First-principles data

According to DFT (LDA), a neutral Sc-on-Na antisite in NaScNCl (R3m) (52-atom cell) has a net spin magnetic moment per cell of 1.999 Bohr magnetons and a largest on-site spin moment of 0.629 Bohr magnetons.
At the DFT-PBE level, the (110) surface plane of TiWRu2 (P4/mmm) (d_slab = 10.4 Å) shows a surface energy σ of 2.42 J/m^2.
At the MACE-MPA-0 (machine-learned potential) level, the (100) surface plane of thallium gallium diselenide (I4/mcm) (d_slab = 7.8 Å) shows a surface energy σ of 0.12 J/m^2.
According to r2SCAN+D3(BJ), a 2D form of MoSSe (Cm) (thickness of 2 layers) (remark: doubtful) has an ionization potential of 5.46 eV.
At the SevenNet-0 (machine-learned potential) level, the (001) surface plane of rock-salt calcium selenide (d_slab = 11.8 Å) shows a surface energy σ of 0.32 J/m^2.
At the DFT-PBEsol level, a neutral boron-site vacancy (VB) in cubic boron arsenide (F-43m) (54-site supercell, μ_B at the B-rich limit) (remark: doubtful: it includes the strain energy of another functional's geometry) shows a formation energy E_f of 2.10 eV.
At the PET-MAD-S 1.6+D3(BJ) (machine-learned potential) level, a 2D form of KYF2I2 (R3m) (thickness of 2 layers) shows an energy of cleavage of 0.65 J/m^2.
According to PBE+D3(BJ), a sheet of HfPtS2Te2 (Pm) (2 layers) has an energy of cleavage of 0.55 J/m^2.
At the DFT (LDA) level, the (10-10) surface plane of hcp copper (P63/mmc) (d_slab = 6.6 Å) shows a density of states N(E) averaged over approximately EF ± 0.2 eV of 0.366 states/eV per atom.
At the optB86b-vdW level, a neutral tantalum-site vacancy (VTa) in M'-type yttrium tantalate (24 atoms per supercell) shows a calculated widest gap in the density of states around EF of 3.073 eV and a calculated HOMO-LUMO gap of 0.043 eV. When YTaO4 (P2/c) is measured, the optical gap is 5.1 eV (at an unstated temperature, from absorption and luminescence, on a powder).
According to DFT-PBEsol, a (010) slab of ScInN2 (t_film ≈ 8 Å, surface ∥ parent {110}_cubic, outermost Sc → Ga) has a density of states N(E) averaged over approximately EF ± 0.2 eV of 0.241 states/eV per atom.
According to DFT-PBE, a neutral vanadium-site vacancy (v_{V}) in wolframite-type indium vanadate (P2/c) (24 atoms per supercell) has a net spin magnetic moment per cell of 5 Bohr magnetons and a largest on-site spin moment of 0.731 Bohr magnetons.
According to PET-OMAD-S (machine-learned potential), AuCu3-type YSn3 (Pm-3m) has a heat of formation of -0.52 eV/atom. In the lab, it shows a formation enthalpy of -209.2 kJ/mol (calorimetry).
At the DFT-PBE level, the (11-20) surface plane of TaInS2 (P-6m2) (d_slab = 5.0 Å) (remark: doubtful) shows a density of states N(E) averaged over approximately EF ± 0.2 eV of 0.542 states/eV per atom.
At the DFT-PBE level, YSc4Al2N7 (Cm) (remark: doubtful: it includes the strain energy of another functional's geometry) shows a heat of formation of -1.58 eV/atom.
At the DFT-HSE06 level, the (110) surface of KHS (P21/m) (9.5 Å film) shows a calculated electronic band gap of 4.24 eV.
At the DFT-r2SCAN level, Al4N3F3 (C2) (remark: doubtful: it includes the strain energy of another functional's geometry) shows a heat of formation of -2.20 eV/atom.
According to DFT-PBE, the (110) surface of B2 RhAl (Pm-3m) (8.5 Å film) has a workfunction of 4.81 eV.
At the r2SCAN+D3(BJ) level, HfSn3S8 (Cm) shows a calculated widest gap in the density of states around EF of 0.610 eV and a calculated HOMO-LUMO gap of 0.610 eV.
According to HSE06@PBE, a neutral sulfur-site vacancy (VS) (next to 1 Bi and 2 Sb) in a sheet of BiSb3S3Te3 (20 atoms per supercell) has a calculated widest gap in the density of states around EF of 0.540 eV and a calculated HOMO-LUMO gap of 0.260 eV.
At the DFT-PBEsol level, a (100) slab of Ca3Hg2 (with a thickness of about 8 Å) shows a workfunction of 3.06 eV.
At the DFT-HSE06 level, the (010) surface plane of magnesium silicon phosphide (Pna21) (d_slab = 4.0 Å) shows a calculated electronic band gap of 2.39 eV. Experimentally, bulk MgSiP2 (chalcopyrite, I-42d) has a band gap of 2.34 eV (UV-vis-NIR transmittance).
According to MACE-MPA-0 (machine-learned potential), nitrogen substituting for sulfur (NS) (site 3 of 3) in Sn2S3Se (Imm2) (1 in every 12 substituted) has a substitutional energy of 2.49 eV.
At the DFT-PBEsol level, a (010) slab of NbMn (t_film ≈ 11 Å, surface ∥ parent {110}_cubic, outermost Mn → Fe) shows a ⟨dNN⟩ of 2.528 Å, a thickness between the outermost atoms of 9.124 Å and a distance from a substituent to the closest unsubstituted atom of the slab of 2.467 Å.
At the PBE0@PBE level, Ba2HfZrO6 (P4/mmm) shows a calculated widest gap in the density of states around EF of 5.900 eV and a calculated HOMO-LUMO gap of 5.900 eV.
At the PBE+D3(BJ) level, a neutral bismuth-on-palladium antisite defect (BiPd) in tetragonal Bi2Pd ((001)-oriented, in-plane biaxial strain of -1.2%, supercell size 27 atoms) shows a density of states N(E) averaged over approximately EF ± 0.4 eV of 0.433 states/eV per atom.
According to MACE-MPA-0 (machine-learned potential), lead substituting for antimony (PbSb) in Pt2Bi3Sb (R-3) (1 in every 4 substituted) has a substitutional energy of 0.44 eV.
At the DFT-PBEsol level, the (010) surface of WMo4 (Fmmm) (6.7 Å film) shows a workfunction of 4.85 eV.
According to DFT-PBE, IrPd2NiGe2 (P-4m2) has a density of states N(E) averaged over approximately EF ± 0.2 eV of 0.386 states/eV per atom.
At the DFT-PBEsol level, InGa2N3 (Cmc21) shows a calculated widest gap in the density of states around EF of 0.822 eV and a calculated HOMO-LUMO gap of 0.822 eV.
According to PBE+D3(BJ), Sb2SeTe2 (C2/m) has a lattice constant a of 7.254 Å, a b-axis lattice constant of 4.191 Å and a c-axis lattice parameter of 19.65 Å.
According to HSE06@PBE, the (111) surface plane of potassium hexachloropalladate(IV) (Fm-3m) (d_slab = 17.2 Å) has a calculated electronic band gap of 2.46 eV.